DFT results

Q: What does r2SCAN meta-GGA give for Fe2CuGe2 [Pmma]?
A: The largest atomic moment is 2.37 μB, the magnetisation is 0.00 T, the size of the spin polarisation at Fermi level is 0.00 % and the lead of parallel spins over the best other order is -34 meV per magnetic atom.

Q: What does r²SCAN+rVV10 give for Sc4Sb3 [I-43d]?
A: The largest atomic moment is 0.47 μB, the magnetisation is 0.21 T, the size of the spin polarisation at Fermi level is 20 % and the lead of parallel spins over the best other order is 21 meV per magnetic atom.

Q: What does r2SCAN meta-GGA give for TmCoGe [Pnma] (remark: 4f moments left out)?
A: The largest atomic moment is 1.17 μB, the magnetisation is 0.00 T, the size of the spin polarisation at Fermi level is 0.00 % and the lead of parallel spins over the best other order is -63 meV per magnetic atom.

Task: estimate the r²SCAN+U result for Bi7Cu16TaO32 [C2] (remark: the magnetic order is undecided).
Answer: largest atomic moment 0.65 μB, magnetisation 0.00 T and lead of parallel spins over the best other order -5 meV per magnetic atom

Q: What does r²SCANh give for WCd8Ge7P16 [I-4]?
A: The largest atomic moment is 0.89 μB and the magnetisation is 0.03 T.

Task: estimate the r2SCAN meta-GGA result for orthorhombic La2CoO4.
Answer: largest atomic moment 2.38 μB, magnetisation 0.00 T and lead of parallel spins over the best other order -101 meV per magnetic atom
In experiments on La2CoO4 (Cmce), the ordered moment is 2.9 μB (for Co).

Task: estimate the r2SCAN meta-GGA result for MnNiAl2 [P4/mmm].
Answer: largest atomic moment 3.00 μB, magnetisation 0.65 T, size of the spin polarisation at Fermi level 7 % and lead of parallel spins over the best other order 12 meV per magnetic atom
In experiments on Ni0.5Mn0.5Al (alloy, Pm-3m), the saturation moment per atom is 0.385 μB (4 K, vibrating sample magnetometry).

Q: What does r²SCANh give for Ba2BiFeS5 [Pnma]?
A: The largest atomic moment is 3.62 μB, the magnetisation is 0.00 T and the lead of parallel spins over the best other order is -9 meV per magnetic atom.
In experiments on Ba2BiFeS5 (Pnma), the ordered moment is 3.78 μB (orthorhombic Pnma, for Fe, neutron powder diffraction).

Task: estimate the r²SCAN+U result for Zn8Fe4(NO4)(PO4)7 [P1] (remark: the magnetic order is undecided).
Answer: largest atomic moment 3.53 μB, magnetisation 0.30 T and lead of parallel spins over the best other order 0.0 meV per magnetic atom

Q: What does r²SCAN+U give for Mg2VO3 [P-3m1]?
A: The largest atomic moment is 2.18 μB, the magnetisation is 0.00 T and the lead of parallel spins over the best other order is -272 meV per magnetic atom.

Q: What does r2SCAN meta-GGA give for UFeGa [Amm2]?
A: The largest atomic moment is 2.17 μB, the magnetisation is 0.22 T and the size of the spin polarisation at Fermi level is 48 %.

Task: estimate the r2SCAN meta-GGA result for GdRuO4 [C2/c].
Answer: largest atomic moment 6.85 μB, magnetisation 0.00 T and lead of parallel spins over the best other order -25 meV per magnetic atom

Q: What does r²SCAN+rVV10 give for TiZn4 [R-3m]?
A: The largest atomic moment is 0.61 μB, the magnetisation is 0.00 T, the size of the spin polarisation at Fermi level is 0.00 % and the lead of parallel spins over the best other order is -10 meV per magnetic atom.

Q: What does r²SCAN+rVV10 give for antiperovskite Mn3InN [Pm-3m]?
A: The largest atomic moment is 3.25 μB, the magnetisation is 0.60 T, the size of the spin polarisation at Fermi level is 13 % and the lead of parallel spins over the best other order is -94 meV per magnetic atom.
Experiment gives it a saturation moment per atom of 0.618 μB (perovskite, ferromagnetic, per Mn atom).

Q: What does r²SCAN+rVV10 give for FeIrO4 [I41md]?
A: The largest atomic moment is 3.61 μB, the magnetisation is 0.00 T and the lead of parallel spins over the best other order is -6 meV per magnetic atom.

Q: What does r2SCAN meta-GGA give for ScMnSi [Pnma]?
A: The largest atomic moment is 3.37 μB, the magnetisation is 0.00 T, the size of the spin polarisation at Fermi level is 0.00 % and the lead of parallel spins over the best other order is -121 meV per magnetic atom.

Q: What does r²SCAN+U give for CaFeO(AsO4) [C2/c]?
A: The largest atomic moment is 3.83 μB, the magnetisation is 0.00 T and the lead of parallel spins over the best other order is -140 meV per magnetic atom.

Task: estimate the r2SCAN meta-GGA result for FeCuAl [P4/nmm].
Answer: largest atomic moment 2.48 μB, magnetisation 0.73 T, size of the spin polarisation at Fermi level 33 % and lead of parallel spins over the best other order 9 meV per magnetic atom

Task: estimate the r²SCAN+rVV10 result for GdIrCu [Imma] (remark: the magnetic order is undecided).
Answer: largest atomic moment 7.09 μB, magnetisation 1.64 T, size of the spin polarisation at Fermi level 18 % and lead of parallel spins over the best other order 2 meV per magnetic atom

Task: estimate the r2SCAN meta-GGA result for Y2Co3Si [R-3m] (remark: the magnetic order is undecided).
Answer: largest atomic moment 1.28 μB, magnetisation 0.34 T, size of the spin polarisation at Fermi level 19 % and lead of parallel spins over the best other order 0.0 meV per magnetic atom

Q: What does r2SCAN meta-GGA give for Sc2Ni21B6 [Fm-3m]?
A: The largest atomic moment is 0.44 μB, the magnetisation is 0.05 T, the size of the spin polarisation at Fermi level is 13 % and the lead of parallel spins over the best other order is 10 meV per magnetic atom.

Q: What does r²SCANh give for Sr8Hf7VN16 [C2/m]?
A: The largest atomic moment is 0.85 μB and the magnetisation is 0.00 T.

Q: What does r²SCANh give for hexagonal gadolinium indate (remark: the magnetic order is undecided)?
A: The largest atomic moment is 6.89 μB, the magnetisation is 0.38 T and the lead of parallel spins over the best other order is -2 meV per magnetic atom.

Q: What does r2SCAN meta-GGA give for Cu3GaO6 [Cmmm]?
A: The largest atomic moment is 0.92 μB, the magnetisation is 0.00 T and the lead of parallel spins over the best other order is -56.4 meV per magnetic atom.

Task: estimate the r2SCAN meta-GGA result for dolerophanite (copper(II) oxysulfate).
Answer: largest atomic moment 0.65 μB, magnetisation 0.00 T and lead of parallel spins over the best other order -12 meV per magnetic atom
Measurements on it find an ordered moment of 0.86 μB (monoclinic dolerophanite, for Cu, 1.5 K, neutron powder diffraction). Measurements on CuS0.5O2.5 (alloy, C2/m) find a saturation moment per atom of 0.0575 μB (along b, 1.5 K, neutron diffraction).

Task: estimate the r2SCAN meta-GGA result for Co16CuSi15 [Fm-3m].
Answer: largest atomic moment 0.92 μB, magnetisation 0.46 T, size of the spin polarisation at Fermi level 58 % and lead of parallel spins over the best other order 75 meV per magnetic atom

Q: What does r²SCAN+U give for Mg3FeO4 [C2/m]?
A: The largest atomic moment is 3.41 μB, the magnetisation is 0.00 T and the lead of parallel spins over the best other order is -4 meV per magnetic atom.

Task: estimate the r2SCAN meta-GGA result for HfMnSi2 [Pbam].
Answer: largest atomic moment 2.10 μB, magnetisation 0.00 T, size of the spin polarisation at Fermi level 0.00 % and lead of parallel spins over the best other order -39 meV per magnetic atom

Q: What does r2SCAN meta-GGA give for Co3Ru4 [R-3m] (remark: the magnetic order is undecided)?
A: The largest atomic moment is 1.97 μB, the magnetisation is 0.16 T, the size of the spin polarisation at Fermi level is 7 % and the lead of parallel spins over the best other order is -36 meV per magnetic atom.

Task: estimate the r²SCAN0 result for Bi11MnF36 [C2] (remark: the magnetic order is undecided).
Answer: largest atomic moment 3.30 μB and magnetisation 0.08 T

Q: What does r2SCAN meta-GGA give for CaCu3Ir4O12 [Im-3] (remark: the magnetic order is undecided)?
A: The largest atomic moment is 0.42 μB, the magnetisation is 0.05 T, the size of the spin polarisation at Fermi level is 74 % and the lead of parallel spins over the best other order is -2 meV per magnetic atom.

Task: estimate the r²SCAN+U result for MnTeO3 [Pnma].
Answer: largest atomic moment 4.26 μB, magnetisation 0.00 T and lead of parallel spins over the best other order -18 meV per magnetic atom